{"compound": "SnGe", "space_group": "Imm2", "method": "DFT (PBE)", "lattice constant a [Å]": 4.387, "lattice constant b [Å]": 13.11, "lattice constant c [Å]": 6.221, "density [g/cm³]": 5.327, "mean distance to the nearest neighbour [Å]": 2.597, "shortest distance from Sn to its first shell of neighbours [Å]": 2.687}
{"compound": "monoclinic ordered W0.5Mo0.5S2", "space_group": "C2/m", "system": "1.5 GPa", "method": "PBE+D3(BJ)", "lattice constant a [Å]": 24.41, "lattice constant b [Å]": 3.139, "lattice constant c [Å]": 5.438, "density [g/cm³]": 6.672, "mean distance to the nearest neighbour [Å]": 2.397, "shortest distance from W to its first shell of neighbours [Å]": 2.395}
{"compound": "trigonal AuCrTe2", "space_group": "P-3m1", "method": "DFT (PBE)", "lattice constant a [Å]": 4.332, "lattice constant c [Å]": 5.874, "density [g/cm³]": 8.772, "mean distance to the nearest neighbour [Å]": 2.845}
{"compound": "trigonal W2Mo", "space_group": "P-3m1", "system": "biaxially strained by +1.5% in the (0001) plane", "method": "DFT (PBEsol)", "lattice constant a [Å]": 4.520, "lattice constant c [Å]": 2.694, "density [g/cm³]": 16.15, "mean distance to the nearest neighbour [Å]": 2.694, "shortest distance from W to its first shell of neighbours [Å]": 2.694, "longest distance from W to its first shell of neighbours [Å]": 2.764}
{"compound": "zinc blende GaSb", "method": "DFT (LDA)", "lattice constant a [Å]": 6.056, "density [g/cm³]": 5.726, "mean distance to the nearest neighbour [Å]": 2.622, "shortest distance from Ga to its first shell of neighbours [Å]": 2.622, "longest distance from Ga to its first shell of neighbours [Å]": 2.622, "measured": "a = 6.1 Å (zincblende, 298 K), density = 5610 kg/m³ (zincblende, 298 K)"}
{"compound": "orthorhombic Gd5Sn2Ge2", "space_group": "Cmce", "method": "PBE+U", "lattice constant a [Å]": 15.48, "lattice constant b [Å]": 8.005, "lattice constant c [Å]": 7.987}
{"compound": "θ-TaN", "space_group": "P-6m2", "system": "+1.5% biaxial strain in the (0001) plane", "method": "DFT (PBE)", "lattice constant a [Å]": 2.996, "lattice constant c [Å]": 2.885, "density [g/cm³]": 14.43, "mean distance to the nearest neighbour [Å]": 2.252, "shortest distance from Ta to its first shell of neighbours [Å]": 2.252, "longest distance from Ta to its first shell of neighbours [Å]": 2.252, "measured": "unstrained TaN (WC type, P-6m2): a = 2.936, c = 2.886 Å; unstrained TaN (hexagonal, P-62m): density = 14.36 g/cm³ (theoretical (X-ray) density)"}
{"compound": "orthorhombic WTiSi2", "space_group": "Pmc2_1", "method": "DFT (PBEsol)", "lattice constant a [Å]": 3.924, "lattice constant b [Å]": 4.816, "lattice constant c [Å]": 5.992, "density [g/cm³]": 8.443, "mean distance to the nearest neighbour [Å]": 2.484, "shortest distance from Ti to its first shell of neighbours [Å]": 2.501}
{"compound": "cubic RuMnCoSi", "space_group": "F-43m", "method": "DFT (PBEsol)", "lattice constant a [Å]": 5.723, "density [g/cm³]": 8.611, "mean distance to the nearest neighbour [Å]": 2.478}
{"compound": "tetragonal SmMn2Si2", "space_group": "I4/mmm", "system": "biaxially strained by -1% in the (001) plane", "method": "DFT (PBEsol)", "lattice constant a [Å]": 3.839, "lattice constant c [Å]": 10.50, "density [g/cm³]": 6.789, "mean distance to the nearest neighbour [Å]": 2.472, "shortest distance from Mn to its first shell of neighbours [Å]": 2.339, "longest distance from Mn to its first shell of neighbours [Å]": 2.339, "measured": "unstrained SmMn2Si2 (tetragonal ThCr2Si2-type, I4/mmm): a = 3.973, c = 10.503 Å (300 K, powder XRD)"}
{"compound": "trigonal ordered Ta0.5Nb0.5N", "space_group": "P3m1", "method": "DFT (PBE)", "lattice constant a [Å]": 3.131, "lattice constant c [Å]": 15.27, "density [g/cm³]": 11.60, "mean distance to the nearest neighbour [Å]": 2.198}
{"compound": "monoclinic Ru2FeNi", "space_group": "C2/m", "system": "biaxially strained by +2.4% in the (001) plane", "method": "DFT (PBEsol)", "lattice constant a [Å]": 8.628, "lattice constant b [Å]": 2.654, "lattice constant c [Å]": 4.445, "density [g/cm³]": 10.55, "mean distance to the nearest neighbour [Å]": 2.567, "shortest distance from Fe to its first shell of neighbours [Å]": 2.560}